Computed values

When a (0001)-oriented surface of 4H diamond (C) (12.4 Å film with H-terminated surfaces) is calculated with PW91, the excess energy per unit surface area vs. the bulk and free H$_{2}$ molecules is -1.059 J m-2. We ran WC on a slab cut parallel to the (0001) plane of Ga$_{3}$Pt$_{2}$ (~10 Å thick, outermost Ga replaced by Ge) and found that its average DOS within approximately ±0.2 eV of the Fermi level is 0.475 states/eV per atom. We ran LDA on the PbSi$_{5}$C$_{6}$ (10$\bar{1}$0) surface (space group P31m) (d$_{slab}$ = 14.4 Å) and found that its E$_{vac}$ − E$_{VBM}$ is 6.13 eV. We ran PBE on TaAl (space group R-3m) and found that its average DOS within approximately ±0.2 eV of the Fermi level is 0.630 states/eV per atom and its ⟨v$_{F}$⟩ is 4.737 10⁵ m/s. When ordered InP$_{0.5}$Sb$_{0.5}$ (space group R3m) is calculated with PBEsol, the E$_{form}$ is -0.10 eV/atom. We ran LDA on CSi3 (space group P3m1) and found that its average DOS within approximately ±0.4 eV of the Fermi level is 0.189 states/eV per atom. We ran r2SCAN on the wurtzite CdTe (10$\bar{1}$0) surface (d$_{slab}$ = 11.9 Å) and found that its calculated lowest direct bandgap is 1.659 eV. As measured, CdTe (wurtzite, P63mc) has a band gap of 1.53 eV (nanostructure, micro-photoluminescence). When Re (space group P63/mmc) is calculated with PBE, the cell parameter a is 2.775 Å and the c-axis length is 8.952 Å. When the (001) surface of Na4SnS4 (space group P-421c) (3.5 Å film) is calculated with PBE (remark: doubtful: it includes the strain energy of another functional's geometry), the surface energy is 0.36 J m-2. When the NbTa$_{2}$C$_{3}$ (100) surface (space group C2/m) (d$_{slab}$ = 20.0 Å) is calculated with r2SCAN, the calculated E$_{gap}$ is 0.00 eV. When the corundum-type Ti$_{2}$O$_{3}$ (0001) surface (d$_{slab}$ = 6.9 Å) is calculated with r2SCAN, the surface energy is 1.84 J m-2. We ran r2SCAN+D3(BJ)-ATM on tetragonal InAgSe$_{2}$ and found that its cell volume per atom is 27.7 A^3/atom. Measurements on InAgSe2 (I-42d) find a volume of 27.00 Å³/atom (diffraction). We ran vdW-DF-C09 on Y2Sc2AlInN6 (space group Cm) and found that its calculated E$_{gap}$ is 0.77 eV. We ran PBEsol on a neutral Mo vacancy in HfMoN2 (space group P-6m2) (36-atom cell) and found that its average DOS within approximately ±0.4 eV of the Fermi level is 0.458 states/eV per atom. When the Ge$_{2}$SiN$_{4}$ (010) surface (space group P2$_{1}$/m) (d$_{slab}$ = 7.5 Å) is calculated with HSE06@PBE, the calculated lowest direct bandgap is 2.222 eV. When an ultrathin sheet of BiSbTe$_{3}$ (biaxial strain ε$_{∥}$ = +0.8%) is calculated with HSE06 (remark: doubtful), the conduction band minimum below the vacuum level is 4.38 eV.